Computed values

According to PBEsol, CaHMgP [R-3m, No. 166] has an elastic Debye temperature of 525.5 K.
According to PBEsol, HfN4Ti2Zr [Cmmm, No. 65] has a resistivity at 300 K of 20.2 μΩ cm.
At the PBEsol level, CuNNb3 [Pm-3m, No. 221] shows a formation energy of -0.44 eV per atom.
According to LDA, LaTi2Zn [P4/mmm, No. 123] has a mean Fermi velocity of 2.550 10⁵ m/s.
At the PET-OMAD-S (machine-learned potential) level, As2Cd2GeP2Si [C2, No. 5] shows a formation energy of -0.11 eV per atom.
At the AK13 level, half-Heusler IrSbTi shows a mean electron effective mass of 0.69 electron masses.
At the r²SCAN level, NbSi2Ta2Zr [Cm, No. 8] shows a formation energy of -0.64 eV per atom.
At the r²SCAN level, AlS4TlZn [I-4, No. 82] shows a calculated band gap of 1.79 eV.
According to r²SCAN, barium hexafluorogermanate [Fm-3m, No. 225] has a static dielectric constant of 4.6.
According to r²SCAN, Ag2InTi [F-43m, No. 216] has an electron-phonon coupling constant λ of 0.446 and an electrons' mean free path at 300 K of 4.457 nm.
At the SevenNet-0+D3(BJ) (machine-learned potential) level, Cs3F2Cl [P-3m1] shows a volume of 31.7 Å³ per atom.
At the SOGGA level, As2Mn3O2Sr2 [I-4m2, No. 119] (cell parameters taken from Ba2Mn3As2O2) shows a density of states within about 0.2 eV of the Fermi level of 0.418 states/eV per atom, a spin polarisation near the Fermi level of -39.99 % and a largest spin moment on one atom of 3.902 μB. In the lab, unstrained As2Mn3O2Sr2 (I4/mmm) shows an ordered moment of 3.4 μB (for Mn, 4 K, neutron powder diffraction).
According to PBEsol, Al3Sr2Zn [R-3m, No. 166] has a bulk modulus of 50 GPa.
At the r²SCAN level, MoSi2-type AlAu2 [I4/mmm, No. 139] shows a formation energy of -0.32 eV per atom. In the lab, AlAu2 (γ) shows a formation enthalpy of -104.7 kJ/mol.
According to r²SCAN, orthorhombic lanthanum gallate (under biaxial strain of +1.5% in the (001) plane, other dimensions fixed) has an energy relative to the unstrained cell of 6.175 meV/atom and a mean in-plane stress, positive in tension of 5.412 GPa.
At the HSE06 level, CuHfNiRh [Pmmm, No. 47] shows a calculated band gap of 0.00 eV.
At the PBEsol level, CdHfN2 [R-3m, No. 166] (under biaxial strain of +1.6% in the (0001) plane, other dimensions fixed) shows a lowest optical phonon at the zone centre (negative if imaginary) of 55.93 cm⁻¹, a mean electronic relative permittivity of 9.831, a long-wavelength refractive index (mean over directions) of 3.135 and a birefringence (extraordinary less ordinary index) of -0.251.
According to PET-OMat-S (machine-learned potential), AlAu2InS2Se2 [C2, No. 5] has a lowest optical phonon at the zone centre (negative if imaginary) of 31.40 cm⁻¹.
At the r²SCAN level, hexagonal zirconium monoxide ([0001]–[1-100] shear strain: +3.6%) shows a lowest optical phonon at the zone centre (negative if imaginary) of 188.5 cm⁻¹.
According to LDA, CuLaTe [P-6m2, No. 187] has a calculated band gap of 0.00 eV.
At the SevenNet-0 (machine-learned potential) level, magnesium tantalate [C2/m, No. 12] (remark: without LO-TO splitting) shows a highest zone-center phonon frequency of 836 cm⁻¹.
At the GW (G0W0@HSE06) level, BiGe2SbSe5 [Cm, No. 8] (+0.5% [100] uniaxial strain) shows a calculated smallest direct gap of 0.575 eV.
According to PBEsol, Al4GaSb5 [Cm, No. 8] has a hole mass (harmonic mean over directions) of 0.148 m_e, a shear modulus (Hill average) of 29.44 GPa, a Young's modulus (Hill average) of 74.60 GPa, a Poisson's ratio (Hill average) of 0.267 and a Vickers hardness (empirical estimate) of 4.445 GPa.
At the WC level, AlGa2InN2P2 [Pm, No. 6] shows a volume of 16.5 Å³ per atom.
At the GW (G0W0@HSE06) level, Al3GaO4 [P1, No. 1] shows a calculated smallest direct gap of 4.885 eV.
According to PBEsol, magnesium tin nitride [I-42d, No. 122] (remark: doubtful) has a static dielectric constant of 10.5.
According to r2SCAN+D3(BJ)+SOC, Al3GaN2P2 [Cmm2, No. 35] has a formation energy of -0.75 eV per atom.
According to OFR2, CuMgPd2 [P4/mmm, No. 123] has a formation energy of -0.43 eV per atom.
At the HSE06 level, Cd2Hg2S3Se [Amm2, No. 38] shows a calculated band gap of 1.02 eV.
At the r²SCAN level, Ta5Al [Cmmm] (remark: without LO-TO splitting) shows a highest zone-center phonon frequency of 302 cm⁻¹.
According to MACE-MPA-0 (machine-learned potential), CdY2O4 [Cmcm] has a lowest optical phonon at the zone centre (negative if imaginary) of -34.06 cm⁻¹.
According to HSE06, RhTa [Pmma, No. 51] has a lowest optical phonon at the zone centre (negative if imaginary) of 30.80 cm⁻¹.